Calculations on AlB2-type MgB2 [P6/mmm] with r²SCANh yield an aggregate shear modulus of 128 GPa, an isotropic Young's modulus of 301 GPa, an isotropic Poisson's ratio of 0.175, an elastic constant C11 of 439 GPa, an elastic constant C12 of 59.3 GPa and an elastic constant C13 of 36.1 GPa. Measurements on MgB2 (P6/mmm) find a shear modulus of 115.3 GPa (ceramic, resonant ultrasound spectroscopy), a Young's modulus of 385 GPa (single crystal, 60 mN load, inclusion grains in sintered sample, nanoindentation) and a Poisson's ratio of 0.183 (ceramic, resonant ultrasound spectroscopy). With HSE06, we obtain for chalcopyrite CuAlS2 a calculated band gap Eg of 3.15 eV. Measurements on it find a band gap of 3.49 eV (chalcopyrite). Calculations on huntite-type GdFe3(BO3)4 (DFT+U geometry obtained with the r2SCAN functional) with r²SCANh yield a calculated band gap Eg of 3.22 eV. With r²SCAN0, we obtain for high-temperature Ru2Ge3 a calculated Eg^dir of 1.49 eV. Experiment gives it a band gap of 0.34 eV (high-temperature, thermal gap).